compound & space group & case & method & remark & result & lab value \\
\hline
AlAuCdS$_4$ & R3m, rhombohedral & - & PBE & - & heat of formation -0.4 eV atom⁻¹ & - \\
wurtzite GaN & - & - & PBE & - & arithmetic mean of the Voigt and Reuss shear moduli 104.5 GPa; Hill-averaged Young's modulus 260.3 GPa; c$_{11}$ 323.6 GPa; c$_{12}$ 111.6 GPa; c$_{13}$ 78.09 GPa & shear modulus 118 GPa, Young's modulus 323 GPa (single crystal, 298 K), C11 390 GPa (single crystal, 300 K), C12 145 GPa (wurtzite), C13 110 GPa (wurtzite, 298 K) \\
Ag2ZnSnS4 & I-42m & - & LDA & doubtful: it includes the strain energy of another functional's geometry & ΔE relative to I-4 15.50 meV/atom & - \\
PdLiSi$_2$ & Cmcm, orthorhombic & at the lattice parameters of LiNiSi$_2$ & LDA & - & density of states within about 0.2 eV of the Fermi energy 0.324 states/eV per atom & - \\
AlGa$_3$P$_3$As & Cm, monoclinic & ε_[010] = -1.5%, uniaxial & HSE06@PBE & - & computed band gap E$_g$ 1.9 eV & - \\
V$_2$ZnSr$_6$O$_{12}$ & C2/m, monoclinic & - & PBE+U & - & maximum local spin moment 0.000 μ_B & - \\
V$_2$Ti$_3$MoN$_6$ & Pmm2, orthorhombic & - & MACE-MPA-0 (machine-learned potential) & without LO-TO splitting & maximum zone-center phonon frequency (no LO-TO splitting) 507 cm-1 & - \\
ZrTiO4 & Pmmn & - & r²SCAN & doubtful & directionally averaged hole effective mass (harmonic mean) 1.211 m_e & - \\
ZnCdSSe & Pmm2, orthorhombic & -0.8% biaxial strain parallel to (001) & GLLB-SC & - & electron effective mass m* 0.14 m_e & - \\
TiSi$_2$O$_6$ & C2, monoclinic & +1.6% biaxial strain parallel to (001) & HSEsol & - & computed band gap E$_g$ 6.0 eV & - \\
Na$_4$SSe & P4/mmm, tetragonal & - & r²SCAN+D3(BJ) & without LO-TO splitting & maximum zone-center phonon frequency (no LO-TO splitting) 252 cm-1 & - \\
WMoS$_4$ & C2/m, monoclinic & -0.5% biaxial strain parallel to (100) & PBE+D3(BJ) & - & computed band gap E$_g$ 0.8 eV & unstrained WMoS4 (alloy, P63/mmc): band gap 1.4 eV (photoluminescence at ambient conditions) \\
MgSc2C2 & P-6m2 & -0.5% biaxial strain in the (0001) plane & PBE & - & lowest ω$_{opt}$(Γ) (< 0 if imaginary) 102.6 cm-1 & - \\
Ga$_2$Al$_2$SiO$_8$ & C2/m, monoclinic & ε_[100] = +1.6%, uniaxial & PBEsol & - & length of lattice vector a 12.19 Å; lattice parameter b 2.885 Å; lattice parameter c 9.188 Å; ρ$_{calc}$ 4.455 g cm⁻³; avg. NN distance r$_{NN}$ 1.817 Å; shortest Al nearest-neighbour distance 1.853 Å & - \\
In5P2Sb3 & R3m & - & PET-OMat-S (machine-learned potential) & - & heat of formation -0.1 eV atom⁻¹ & - \\
TiGeO$_4$ & F-43m, cubic & pressurized to 6 GPa & MACE-MPA-0+D3(BJ) (machine-learned potential) & - & lowest ω$_{opt}$(Γ) (< 0 if imaginary) -157.1 cm-1 & - \\
NiPtCoMn & Pmmm, orthorhombic & - & PET-OMat-S (machine-learned potential) & without LO-TO splitting & maximum zone-center phonon frequency (no LO-TO splitting) 243 cm-1 & - \\
ZnHgS$_2$ & Cm, monoclinic & ε_[010] = +1.5%, uniaxial & HSE06@PBE & - & computed band gap E$_g$ 1.5 eV & - \\
WHfSe$_5$ & I4mm, tetragonal & pressurized to 2 GPa & PBE & - & atomic volume 39 Å³/atom & - \\
Ga$_2$Mn$_2$Bi$_2$O$_9$ & Pbam, orthorhombic & - & PBE+U & - & length of lattice vector a 8.089 Å; lattice parameter b 8.846 Å; lattice parameter c 5.928 Å & - \\
Pt5TlSi & P4/mmm & +0.75% biaxial strain in the (001) plane & PBE & - & density of states within about 0.2 eV of the Fermi energy 0.487 states/eV per atom & - \\
Mg$_3$PAs & Cmme, orthorhombic & -2% biaxial strain parallel to (100) & PBE & - & E$_{strained}$ − E$_{unstrained}$ 7.114 meV/atom; mean in-plane normal stress in the tension-positive convention -2.553 GPa & - \\
ReWS$_2$Se$_2$ & P3m1, trigonal & - & PBE+D3(BJ) & - & ρ$_{calc}$ 8.997 g cm⁻³; avg. NN distance r$_{NN}$ 2.441 Å; length of lattice vector a 3.185 Å; lattice parameter c 12.44 Å; average Re-site bond length (6 nearest neighbors) 2.469 Å & - \\
Mo$_2$Ti$_2$CN$_3$ & P3m1, trigonal & - & rSCAN & doubtful & density of states within about 0.2 eV of the Fermi energy 0.396 states/eV per atom; spin polarisation near the Fermi level -30.49 %; maximum local spin moment 0.562 μ_B & - \\
Ag2Tl3MnF9 & Pmc21 & - & PBE+U & - & length of lattice vector a 7.768 Å; lattice parameter b 10.90 Å; lattice parameter c 6.407 Å & - \\
Al$_2$GaAsSb$_2$ & Imm2, orthorhombic & pressurized to 1.5 GPa & HSE06@PBE & - & computed min. direct gap 1.308 eV & - \\
Ca$_2$Mg$_4$PBi$_3$ & Cm, monoclinic & - & PBE & - & computed band gap E$_g$ 0.5 eV & - \\
SnSi$_3$ & P-4m2, tetragonal & - & PBEsol & - & atomic volume 23 Å³/atom & - \\
In$_2$BaP$_2$ & P6$_3$/mmc, hexagonal & - & PBE & - & computed band gap E$_g$ 0.2 eV & - \\
Nb$_4$HfN$_5$ & I4/mmm, tetragonal & - & MACE-MPA-0 (machine-learned potential) & - & arithmetic mean of the Voigt and Reuss shear moduli 102.3 GPa; Hill-averaged Young's modulus 276.8 GPa; c$_{11}$ 472.2 GPa; c$_{12}$ 308.8 GPa; c$_{13}$ 197.5 GPa; c$_{33}$ 473.8 GPa & - \\
Sc$_2$YLaO$_6$ & P3m1, trigonal & - & HSE06 & - & computed min. direct gap 5.117 eV & - \\
Al$_2$SeS & P-6m2, hexagonal & -1.2% biaxial strain parallel to (0001) & PBE+D3(BJ) & - & atomic volume 22 Å³/atom & - \\